Computed values

Compound, Symmetry, System, Theory, Volume per atom [Å3/atom], lab value
thiospinel magnesium thiochromite, -, -, r²SCAN, 18.8, -
In4Se3S2, C2/m, -, r2SCANh, 24.6, -
Ga₂Sc₆O, "Fm3̄m, cubic", -, r2SCAN+rVV10, 18.4, -
AlScY, "P6₃/mmc, hexagonal", -, r²SCAN, 24.1, -
BiAu₂Pd₃, "P4/mmm, tetragonal", -, r²SCAN, 17.5, -
Nd₂Ce₂O₇, "Cmcm, orthorhombic", -, r²SCAN, 15.2, -
L12 AuCu₃, "Pm3̄m, cubic", -, r²SCAN, 13.1, volume 13.08 Å³/atom (diffraction)
Gd2OsAg, P4/mmm, -, r²SCAN, 22.4, -
SnAgPr, "P6₃mc, hexagonal", -, r²SCAN, 25.8, -
PtMg₁₁Sr, "C2/m, monoclinic", -, r²SCAN, 23.1, -
In₄SbS₃, "I4/mmm, tetragonal", -, r2SCAN+rVV10, 23.4, -
Ni₇Li₅O₁₂, "P1, triclinic", -, r²SCAN, 8.5, -
Cr₇ScSr₁₆Sb₈O₄₈, "I4/m, tetragonal", -, r2SCAN+U, 12.3, -
Ni₅LaP₃, "Cmcm, orthorhombic", -, r²SCAN, 13.4, volume 13.62 Å³/atom (diffraction)
lithium thiocyanate, "Pnma, orthorhombic", -, HSE, 15.4, -
TiNb6Mo3, P21/m, -, r²SCAN, 17.1, -
Lu₃B₅O₁₂, "Pmna, orthorhombic", -, HSE, 9.1, -
HgAg₂GeS₄, "Pc, monoclinic", -, r²SCAN, 23.2, -
Au₃Th₂, "P4/mbm, tetragonal", -, r²SCAN, 24.7, -
B2 ZrCo, Pm-3m, no spin, r²SCAN, 15.8, ZrCo (Pm-3m): volume 16.09 Å³/atom (diffraction)
Pd₃LiSi₂, "P2₁/m, monoclinic", -, r²SCAN, 13.6, -
InZn₂Sc₂, "P4/mbm, tetragonal", -, r²SCAN, 19.3, -
HoTcAl, Imma, -, GGA-PBEsol, 18.1, -
Mo₂Sc₅, "I4/mmm, tetragonal", -, r²SCAN, 21.9, -
Ga₃IrTb, "Pm3̄m, cubic", -, r²SCAN, 17.4, -
ZrH₂As₂O₆, "P3̄m1, trigonal", -, r2SCAN+D4, 13.5, -
α-NaFeO2-type HfSrN₂, -, -, r²SCAN, 14.2, -
Th6Mn23-type Lu6Fe23, Fm-3m, -, r2SCAN+rVV10, 14.5, -
palladium monosilicide, "P4/nmm, tetragonal", -, r²SCAN, 14.2, PdSi (Pnma): volume 14.65 Å³/atom (diffraction)
GaBi₇Ge₈Te₂₀, "P3m1, trigonal", -, LDA, 28.8, -
PdNi₂Sc₆, "Immm, orthorhombic", -, r²SCAN, 19.2, -
α-calcium, -, spin-restricted, r²SCAN, 43.1, Ca (Fm-3m): volume 43.34 Å³/atom (diffraction)